| Compound | Symmetry | System | Method | Remark | Maximum zone-center phonon frequency (no LO-TO splitting) [1/cm] | measured |
|---|---|---|---|---|---|---|
| Mg2BrI3 | Pm | uniaxially strained by -3% along [010] | r2SCAN+D3(BJ) | without LO-TO splitting | 282 | - |
| GaScN2 | P2/m | biaxially strained by -1.2% in the (100) plane | r2SCAN meta-GGA | without LO-TO splitting | 723 | - |
| YTlSe2 | P63/mmc | - | PET-OMAD-S (machine-learned potential) | without LO-TO splitting | 225 | - |
| Rh4TiHf3P4 | P-43m | in the Hf3TiRh4As4 lattice | PET-OMat-S (machine-learned potential) | without LO-TO splitting | 274 | - |
| CoMo3 | Immm | - | HISS | without LO-TO splitting | 273 | - |
| Li2TeIBr5 | Cm | uniaxially strained by +2% along [100] | r2SCAN+D3(BJ) | without LO-TO splitting | 271 | - |
| HfSe2 (hafnium diselenide) | R-3m | - | rev-vdW-DF2 | without LO-TO splitting | 214 | - |
| PtZnGa | P-62m | - | DFT (PBEsol) | without LO-TO splitting | 231 | - |
| LiHTe | P21/m | - | MACE-MPA-0 (machine-learned potential) | doubtful: it relaxed to a cell whose proportions differ from the given one's by over 8%; without LO-TO splitting | 2003 | - |
| AgSbF6 | R-3 | at 6 GPa | r2SCAN meta-GGA | without LO-TO splitting | 658 | - |
| Bi3O4I | P4/mmm | - | r2SCAN meta-GGA | without LO-TO splitting | 494 | - |
| Sc2SSe2 | R-3m | - | r2SCAN+D3(BJ) | without LO-TO splitting | 317 | - |
| InAlMo2O8 | P-3m1 | +1% biaxial strain in the (0001) plane, other dimensions held | r2SCAN meta-GGA | without LO-TO splitting | 992 | - |
| IrZn3 | I4/mmm | in the Zn3Al lattice | HSE06 hybrid DFT | without LO-TO splitting | 160 | - |
| BiInO4 | P2/c | - | r2SCAN meta-GGA | without LO-TO splitting | 666 | - |
| Li2TlNO4 | I-42m | - | DFT (PBEsol) | without LO-TO splitting | 848 | - |
| Zn3LaMg4 | P4/mmm | - | PET-MAD-S 1.6 (machine-learned potential) | without LO-TO splitting | 263 | - |
| Al6AuBa | P4/mmm | - | DFT (PBEsol) | without LO-TO splitting | 379 | - |
| AuSbSn | F-43m | - | DFT (PBEsol) | without LO-TO splitting | 100 | - |
| GdSeF | P4/nmm | - | DFT (PBEsol) | without LO-TO splitting | 301 | - |
| In4N3Sb | P3m1 | in the In4N3As lattice | DFT (PBEsol) | without LO-TO splitting | 523 | - |
| Pd2PtMg | P4/mmm | - | PET-OMAD-S (machine-learned potential) | without LO-TO splitting | 269 | - |
| Ta2FeCoNi4 | Cmmm | - | PET-OMat-S (machine-learned potential) | without LO-TO splitting | 254 | - |
| AlB2-type niobium diboride | P6/mmm | - | vdW-DF3-opt2 | without LO-TO splitting | 792 | - |
| ScSbNi2O6 | R3 | biaxially strained by -1.5% in the (11-20) plane | r2SCAN meta-GGA | not the ground state; without LO-TO splitting | 718 | unstrained ScSbNi2O6 (R3): highest zone-centre phonon 723 cm⁻¹ (polycrystal, unpolarised Raman) |
| Fe6Co4NiPd | C2/m | - | r2SCAN meta-GGA | doubtful: it relaxed to a cell whose proportions differ from the given one's by over 8%; without LO-TO splitting | 320 | - |
| Pb4SSe2Te | P4/mmm | - | PET-OMat-S (machine-learned potential) | without LO-TO splitting | 174 | - |
| AlGa3PAs3 | Amm2 | biaxially strained by +0.75% in the (001) plane | DFT (PBEsol) | without LO-TO splitting | 370 | - |
| CrNb3C4 | Pm-3m | - | DFT-LDA | without LO-TO splitting | 641 | - |
| SiBiS3 | P-31m | - | PET-OMAD-S+D3(BJ) (machine-learned potential) | without LO-TO splitting | 587 | - |
| ZnPb2I6 | P-31m | in the Pb2CdI6 lattice | HSE06+D3 | without LO-TO splitting | 121 | - |
| Sc2Te3 (scandium(III) telluride) | P21/m | - | SevenNet-0 (machine-learned potential) | without LO-TO splitting | 206 | - |